Computed values

Crystal & Symmetry & Case & experiment & Functional & Remark & Result \\
\hline
Be₃ZnSe₄ & P4̄3m, no. 215 & P = 4 GPa & - & r²SCAN & - & directionally averaged lattice thermal conductivity κL at room temperature 33.58 W/mK; mean phonon thermal conductivity κph at room temperature, excluding phonon-isotope scattering 38.71 W/mK \\
LaAgO & P4/nmm, no. 129 & - & - & HISS & - & shear modulus (VRH average) 25.68 GPa; isotropic Young's modulus in the Voigt–Reuss–Hill (VRH) scheme 67.26 GPa; C11 115.0 GPa; C12 39.91 GPa; C13 36.18 GPa; C33 83.21 GPa \\
WRh₃ & P6₃/mmc, no. 194 & - & a = 5.453, c = 4.35 Å (diffraction) & r²SCAN & - & ρ_calc 14.56 g/cm^3; ⟨dNN⟩ 2.682 angstrom; cell length a 5.465 angstrom; c-axis lattice parameter 4.342 angstrom; mean nearest-neighbour (NN) distance of rhodium for a coordination number of 12 2.708 angstrom \\
α-GeTe & R3m & - & - & GGA-PBEsol & - & calculated minimum direct band gap 0.513 eV \\
Sr2ZnSbAs & Cmc21 & - & - & r2SCAN+D4 & - & average volume per atom 29.8 Å3/atom \\
delafossite AgAlO₂ & R3̄m, no. 166 & - & - & MVS & - & calculated minimum direct band gap 3.535 eV \\
Au₂AgZn & P4/mmm, no. 123 & - & - & GGA-PBEsol & - & average volume per atom 16.0 Å3/atom \\
Mn2CoAl & F-43m & - & a = 5.798 Å (polycrystal, powder X-ray diffraction) & r²SCAN & doubtful: the run may have ended in a false, metastable or unconverged electronic or spin state & cell length a 5.906 angstrom; ρ_calc 6.311 g/cm^3; ⟨dNN⟩ 2.558 angstrom; smallest first-neighbour distance of manganese 2.558 angstrom; first-shell Mn bond distance (max.) 2.558 angstrom \\